Crystal  Symmetry  Case  Theory  Calculated E$_{g}$ [eV]  observed
cubic perovskite calcium zirconium trioxide  -  -  rSCAN  3.87  -
half-Heusler ErNiSb  F-43m  -1.5% biaxial strain in the (001) plane  LDA  0.00  -
GeZrO4  P-4m2  -  HSE06@PBE  2.33  -
BAlNAs  Pmc2$_{1}$  -  HSE06@PBE  0.74  -
wurtzite zinc monoselenide  -  -  PBE+D3(BJ)  1.27  band gap = 2.8 eV (wurtzite)
AuKS  Cmcm  -  AM05  2.09  -
ordered Ba$_{0.5}$Sr$_{0.5}$Hf$_{0.5}$Zr$_{0.5}$O$_{3}$  F$\bar{4}$3m  +2% biaxial strain in the (001) plane  HSE06@PBE  5.09  -
arsenic(V) fluoride  I4/m  +1% biaxial strain in the (001) plane  GW (G0W0@PBE)  7.78  -
Bi$_{4}$Pt  P4/nbm  -  r²SCAN  0.00  -
Ti2ZrMoC4  C2/m  -1.5% biaxial strain in the (001) plane, other dimensions held  LDA  0.00  -
ordered Hf$_{0.25}$Ti$_{0.75}$O$_{2}$  C2/m  -  GW (G0W0@PBE)  3.34  -
NbWTe3S  -  sheet, on the lattice of NbWSe3S  HSE03  0.00  -
ordered Ca$_{0.5}$Sr$_{0.5}$O$_{2}$  I422  -  HSE06@PBE  4.89  -
HfSnTe4  -  sheet  optB88-vdW  0.00  -
beta-stannous sulfide  -  -  HSE06@PBE  0.66  SnS (orthorhombic, Pnma): band gap = 1.11 eV (single crystal, 77 K, indirect, optical absorption)
CsP$_{2}$BiSe$_{6}$  P2$_{1}$  -  PBE+D4  1.69  -
BiMnNa  P4/nmm  +1.5% biaxial strain in the (110) plane, other dimensions held  TASK  1.48  -
ZrTiN2I2  Pmm2  -  B3LYP  1.69  -
CdInS2Cl  P2/m  -  HSE06@PBE  1.49  -
Fe$_{3}$RuC$_{4}$  R3  -  BLYP  0.23  -
zirconium(IV) selenide  -  freestanding sheet, +1.2% uniaxial strain along a shortest lattice vector  PBEsol  0.34  -
moissanite-6H (carborundum)  -  +2% biaxial strain in the (0001) plane  rSCAN  2.29  unstrained SiC (6H, P63mc): band gap = 3.02 eV (0 K, indirect)
β-silver monoiodide  -  -  HSE06@PBE  2.45  band gap = 2.8 eV
indium mononitride  -  -4.5% biaxial strain in the (10-10) plane  MS2  0.00  unstrained InN (P63mc): band gap = 0.7 eV (300 K, direct)
SnTaS$_{4}$  P$\bar{6}$m2  -  LAK  0.00  -
ordered WS$_{0.75}$Se$_{1.25}$  Pm  +2.4% shear strain between [010] and [001]  GW (G0W0@PBE)  1.13  -
BaSrHfSnO6  F-43m  -  HSE06  5.86  -
C40 tungsten silicide  -  +0.75% biaxial strain in the (10-10) plane  LDA  0.00  WSi2 (hexagonal, P6222): band gap = 0.4 eV (film, from temperature dependence of resistivity, resistivity versus temperature)
IrCS$_{4}$  P2$_{1}$/c  -1.5% uniaxial strain along [100]  PBEsol  0.00  -
rhombohedral GeBiSbTe4  R-3m  at 2 GPa  r2SCANh  0.60  GeBiSbTe4 (trigonal, R-3m) at ambient pressure: band gap = 0.2 eV
Pb$_{4}$Pt  P4/nbm  -0.75% biaxial strain in the (100) plane  PBE  0.00  unstrained Pb4Pt (tetragonal, related to C16, P4/nbm): band gap = 0 eV (a metal, no gap)
InAuLa  P$\bar{6}$2m  on the lattice of LaRhIn  r²SCAN  0.00  -